DFT results

crystal  space group  system  theory  result  observed
Zr2Ni  I4/mcm  -  DFT-PBEsol  N(E) within ~0.2 eV of EF 1.015 states/eV per atom; ħω_p (directional average) 3.459 eV; basal-plane Drude plasma energy ħω_p 3.573 eV; ρ0λ averaged over transport directions 11.62 10⁻¹⁶ Ω m²; ρλ perpendicular to the c-axis 11.19 10⁻¹⁶ Ω m²; ρ0 × λ (∥ c) 12.59 10⁻¹⁶ Ω m²  -
Pt₂GaSb  No. 31  (001) plane strained biaxially by +2.4%  RPBE  computed band gap 0.0 eV  -
potassium disilicate (K₂Si₂O₅)  No. 88  -  PBE0@PBE  computed band gap 7.0 eV  -
LuZrNO₂  No. 51  -  HSE06@PBE  computed band gap 2.0 eV  -
Ge₂SiN₄  No. 6  (001) plane strained biaxially by +3%  DFT-PBEsol  me* 0.31 m_0  -
GaAlP₂  No. 31  (001) plane strained biaxially by -1.5%  DFT-PBE  cell volume per atom 21 Å3/atom  -
diplatinum silicide (Pt₂Si)  No. 139  -  vdW-DF  cell volume per atom 17 Å3/atom  volume 15.49 Å³/atom (diffraction)
LaYAl₂O₆  No. 44  -  DFT-r2SCAN  formation energy -3.6 eV atom⁻¹  -